Calculated properties

Within DFT (PBEsol), Fe4NiAl2 (space group R-3m) (at 2 GPa) is found to have a lattice constant a of 3.964 Å, a lattice constant c of 17.34 Å, a density of 7.093 g/cm³, a mean distance to the nearest neighbour of 2.401 Å and a mean distance from the Ni site to its 8 nearest neighbours of 2.446 Å.

Within r2SCAN meta-GGA, Mn$_2$FeCoNi$_2$ (space group P3m1) is found to have a lattice constant a of 4.030 Å, a lattice constant c of 5.100 Å, a density of 7.917 g/cm³, a mean distance to the nearest neighbour of 2.460 Å, a shortest distance from Co to its first shell of neighbours of 2.439 Å and a longest distance from Co to its first shell of neighbours of 2.915 Å.

Within HSE06+D3, nitrogen (N) (space group Immm) (at 3 GPa) is found to have a lattice constant a of 3.314 Å, a lattice constant b of 4.296 Å, a lattice constant c of 4.416 Å, a density of 1.480 g/cm³, a mean distance to the nearest neighbour of 1.101 Å and a shortest distance from N to its first shell of neighbours of 1.101 Å. Experimentally, N2 (solid) at ambient pressure has a density of 1.027 g/cm³.

Within r2SCAN meta-GGA, 4H-germanium is found to have a lattice constant a of 4.004 Å, a lattice constant c of 13.14 Å, a density of 5.287 g/cm³, a mean distance to the nearest neighbour of 2.452 Å, a shortest distance from Ge to its first shell of neighbours of 2.450 Å and a longest distance from Ge to its first shell of neighbours of 2.475 Å. As measured, it has a = 3.99, c = 13.107 Å (4-layer polytype, powder X-ray diffraction refinement). As measured, Ge (Fd-3m) has a density of 5.4 g/cm³ (printed as specific gravity).

Within DFT (PBEsol), ScHf$_2$Fe$_9$ (space group R$\bar{3}$m) (+3% biaxial strain in the (0001) plane) is found to have a lattice constant a of 4.936 Å, a lattice constant c of 22.85 Å, a density of 9.348 g/cm³, a mean distance to the nearest neighbour of 2.488 Å, a shortest distance from Hf to its first shell of neighbours of 2.799 Å and a longest distance from Hf to its first shell of neighbours of 3.240 Å.

Within r2SCAN meta-GGA, La2Ru2CPb2 (space group C2/m) (at 1 GPa) is found to have a lattice constant a of 11.98 Å, a lattice constant b of 4.365 Å, a lattice constant c of 7.686 Å, a density of 9.414 g/cm³, a mean distance to the nearest neighbour of 2.379 Å and a shortest distance from C to its first shell of neighbours of 1.855 Å.

Within r2SCAN meta-GGA, dinickel germanide (Ni$_2$Ge) (space group Pnma) is found to have a lattice constant a of 5.108 Å, a lattice constant b of 3.782 Å, a lattice constant c of 7.186 Å, a density of 9.091 g/cm³, a mean distance to the nearest neighbour of 2.362 Å and a shortest distance from Ni to another atom of 2.344 Å.

WMo$_2$Al$_8$ (space group C2/m) was studied in r2SCAN meta-GGA, where its lattice constant a equals 9.149 Å, its lattice constant b equals 3.638 Å, its lattice constant c equals 10.02 Å, its density equals 5.999 g/cm³, its mean distance to the nearest neighbour equals 2.620 Å and its β of the conventional cell equals 101.0 °.